compound & symmetry & case & method & result & expt. \\
\hline
MgAl$_{2}$HfN$_{4}$ (magnesium aluminum hafnium nitride) & #166 & - & DFT-r2SCAN & magnetization M 0.00 Bohr magnetons per atom & - \\
Sr$_{2}$Mg$_{2}$CuP$_{3}$ (strontium magnesium copper phosphide) & #194 & - & DFT-r2SCAN & electron effective mass for density of states calculations 1.689 m_0; smallest principal value of the conduction-band effective mass tensor 0.37 m_0; electron effective mass in the heaviest direction 1.91 m_0; CB to CB+1 separation ΔE at the CBM k-point 0.06 eV; hole density-of-states effective mass 1.233 m_0; smallest principal effective mass of holes 0.303 m_0 & - \\
BaWN$_{3}$ (barium tungsten nitride) & #1 & - & DFT-PBEsol & volumetric mass density 7.93 g/cc & - \\
antimony(III) oxyfluoride & #11 & - & r²SCAN+D4 & volume per atom 17.2 Å^3/atom & SbOF (Pnma): volume = 16.62 Å³/atom (diffraction) \\
intermetallic Ta$_{2}$ReTc & #225 & - & DFT-PBEsol & room-temperature resistivity 3.9 μΩ cm & - \\
Ag$_{2}$MgSnS$_{4}$ (silver magnesium tin sulfide) & #10 & - & r²SCAN+rVV10 & formation energy from the elements -0.64 eV atom⁻¹ & - \\
sulvanite-type copper tantalum sulfide & - & - & r²SCAN, quasi-harmonic to first order & r²SCAN orientation-averaged coefficient of linear thermal expansion at room temperature 14.4 ×10⁻⁶ K⁻¹; mean α$_{L}$ (r²SCAN, 300–1000 K) 15.1 ×10⁻⁶ K⁻¹; mode-averaged Grüneisen parameter at room temperature calculated with the r²SCAN functional 0.99; thermal pressure coefficient αK_T at room temperature calculated with r²SCAN 1.79 MPa/K & - \\
TlTiS$_{2}$ (thallium titanium sulfide) & #166 & wavelength: 633, thickness: 10 & r²SCAN, for the best-conducting or the mean polarisation & lowest plasmon excitation energy (polarization-averaged or polarized along the best-conducting direction) 8.12 eV & - \\
LiSbTe$_{2}$ & #166 & temperature: 600, doping: 19 & scattering in proportion to the density of states in r²SCAN & Seebeck coefficient at 600 K and an electron concentration of 10¹⁹ cm⁻³ (scattering rate proportional to the DOS) -365 μV/K; S (p = 10¹⁹ cm⁻³, T = 600 K, 1/τ ∝ DOS) 380 μV/K & - \\
K2ThI6 & P-31m & - & DFT-HSE06 & calculated E$_{g}$ 4.26 eV & - \\
CuBiSCl$_{2}$ & #63 & - & DFT-HSE06 & formation energy from the elements -0.68 eV atom⁻¹ & - \\
GaAlSb$_{2}$ (gallium aluminum antimonide) & #26 & - & r²SCAN+rVV10 & highest hole effective mass in any crystal direction 0.69 m_0; vertical energy spacing from the valence band edge to the next band below 0.02 eV; minimum energy separation to the next conduction band for states near the CBM 0.18 eV; minimum splitting between the top two valence bands near the VBM 0.00 eV; max(⟨m$_{e}$*⟩, ⟨m$_{h}$*⟩) 0.48 m_0; electron vs. hole anisotropy contrast 5.8 & - \\
B2 AgMg & #221 & - & DFT-PBEsol & ρ$_{ph}$(300 K) along the most conductive axis 3.74 μΩ cm; ratio of the largest to the smallest principal resistivity 1.00; phonon-limited electrical resistivity at 77 K from the Ziman formula 0.73 μΩ cm; phonon-limited TCR at room temperature 0.35 % per K; electron mean free time in the Drude model at room temperature 18.1 fs; DFT-PBEsol intraband plasma frequency 8.52 eV & - \\
CaCd2As2 & P-3m1 & - & a calculation of effective masses (r²SCAN on HSE06's structure, without spin-orbit coupling) & direction-averaged hole mass 0.41 m_0; electron effective mass for density of states calculations 0.10 m_0; smallest principal value of the conduction-band effective mass tensor 0.08 m_0; electron effective mass in the heaviest direction 0.22 m_0; CB to CB+1 separation ΔE at the CBM k-point 0.33 eV; hole density-of-states effective mass 0.81 m_0 & - \\
Na$_{5}$LiAl$_{2}$F$_{12}$ (sodium lithium aluminum fluoride) & #146 & - & DFT-r2SCAN & slope of wavenumber versus pressure for the highest mode at the Brillouin zone centre 8.08 cm⁻¹ per GPa; Grüneisen parameter γ of the highest Γ-point mode 0.66; pressure derivative of the highest Raman-active phonon frequency 8.08 cm⁻¹ per GPa; minimum Grüneisen parameter of zone-center modes above 50 cm⁻¹ -4.64; bulk modulus under hydrostatic pressure 55 GPa; frequency of the highest optical mode at q = 0 neglecting LO–TO splitting 681 cm-1 & - \\
potassium disilicate & #41 & - & DFT-r2SCAN & formation energy from the elements -2.71 eV atom⁻¹ & K2Si2O5 (phase not stated): formation enthalpy = -593.5 kcal/mol (298 K, crystalline, from the elements) \\
boron phosphate & #205 & - & DFT-r2SCAN & volume per atom 9.6 Å^3/atom & BPO4 (P3121): volume = 9.48 Å³/atom (diffraction) \\
LiTcN$_{2}$ (lithium technetium nitride) & #122 & - & DFT-r2SCAN & formation energy from the elements -0.34 eV atom⁻¹ & - \\
Li$_{2}$PoF$_{6}$ & #162 & - & DFT-r2SCAN & formation energy from the elements -2.74 eV atom⁻¹ & - \\
β-OsP4 & P-1 & - & DFT-HSE06 & E$_{g}$ (HSE06) 1.99 eV & band gap = 0.6 eV (h, triclinic, powder, 450 to 500 K, thermal gap, twice the resistivity activation energy, resistivity vs temperature) \\
HB$_{4}$O$_{5}$F$_{3}$ & #7 & - & DFT-HSE06 & calculated direct band gap 10.00 eV & - \\
NaIr2Si2 & I4/mmm & - & DFT-r2SCAN & α²F-weighted log-average phonon energy from r2SCAN 17.3 meV; intrinsic London penetration depth calculated with r²SCAN 56 nm; intrinsic coherence length ξ$_{0}$ from r²SCAN 841 nm; λ⟨ω²⟩ (r2SCAN) 334 meV² & - \\
NiAs-type AlP & P63/mmc & - & DFT-r2SCAN & room-temperature resistivity 34.9 μΩ cm & - \\
intermetallic TiCoAl$_{5}$ & #123 & - & DFT-PBEsol & electrical resistivity of a square nanowire 8 nm wide at room temperature 23.2 μΩ cm & - \\